Computed values

crystal & space group & system & measured & method & remark & result \\
\hline
HfZr₂S₆ & P-3m1, no. 164 & +2.25% shear, axes [1-100] and [11-20] & - & r²SCAN+D3(BJ) & doubtful & me* 0.64 mₑ \\
SrCaSn2O6 & P4/mmm & - & - & SevenNet-0 (machine-learned potential) & without LO-TO splitting & top zone-centre optical mode 747 cm^-1 \\
Hf₂WVO₈ & Cmmm, no. 65 & - & - & r²SCAN+rVV10 & - & V/N 12 Å^3/atom \\
Nb₂CO & R-3m, no. 166 & - & - & LAK & - & DOS near EF (about ±0.2 eV) 0.265 states/eV per atom; average Fermi velocity 7.917 10⁵ m/s \\
L12 Pt₃Fe & Pm-3m, no. 221 & - & Pt3Fe (disordered fcc, Fm-3m): saturation moment per atom 1 μB (disordered by cold working, low temperature) & SCAN & not the ground state & magnetization M 1.2 μB per atom \\
ZrTa5C6 & P2/m & -3% biaxial strain in the (001) plane & - & GGA-PBEsol & - & largest Ta–ligand distance in the first coordination shell 2.222 Å; strain along the (001) plane normal 2.158 % \\
Ba₇CaZr₈O₂₄ & Pm-3m, no. 221 & - & - & LDA & doubtful: it includes the strain energy of another functional's geometry & ΔHf -3.8 eV atom⁻¹ \\
wurtzite AlP & P63mc & - & - & GGA-PBEsol & - & total energy per atom referenced to the zinc-blende (B3) structure 3.19 meV per atom \\
MgLu₂C₂ & P-3m1, no. 164 & - & - & PET-OMAD-S (machine-learned potential) & - & ΔHf 0.0 eV atom⁻¹ \\
BiSbSeTe₂ & R3m, no. 160 & - & - & r²SCAN+D4 & doubtful: it includes the strain energy of another functional's geometry & ΔHf -0.3 eV atom⁻¹ \\
GeSb2Se2Te2 & R3m & +1.6% biaxial strain in the (0001) plane & - & rev-vdW-DF2 & - & strain along the (0001) plane normal -1.768 % \\
GeO2 & C2/c & - & GeO2 (rutile, P42/mnm): band gap 4.68 eV (10 K, optical absorption) & GGA-PBE & - & calculated minimum direct band gap 3.035 eV \\
Ga₆AlSb₇ & Imm2, no. 44 & +1% (001) biaxial strain, out-of-plane dimension fixed & - & r²SCAN & - & strain-induced change in total energy 2.051 meV per atom; mean in-plane stress σ∥ (positive = tensile) 1.190 GPa \\
MgSnSeTe & R3m, no. 160 & - & - & GGA-PBE & - & ρ 5.308 g/cc; mean distance to the closest neighbouring atom 2.932 Å; lattice parameter a 4.242 Å; cell length c 21.05 Å; average distance from the Mg site to its 6 nearest neighbors 2.920 Å \\
HfTi₅C₃N₃ & Cm, no. 8 & biaxial ε∥ = +2.4%, (100) plane & - & vdW-DF-cx & - & DOS near EF (about ±0.4 eV) 0.318 states/eV per atom \\
HfTiC₂ & R-3m, no. 166 & - & - & GGA-PBE & - & DOS near EF (about ±0.2 eV) 0.149 states/eV per atom; orientationally averaged unscreened plasma frequency 3.553 eV; ωp (basal plane) 3.511 eV; ωp ∥ c 3.635 eV; directionally averaged resistivity–mean free path product 25.29 10⁻¹⁶ Ω m²; ρ0λ within the basal plane 26.33 10⁻¹⁶ Ω m² \\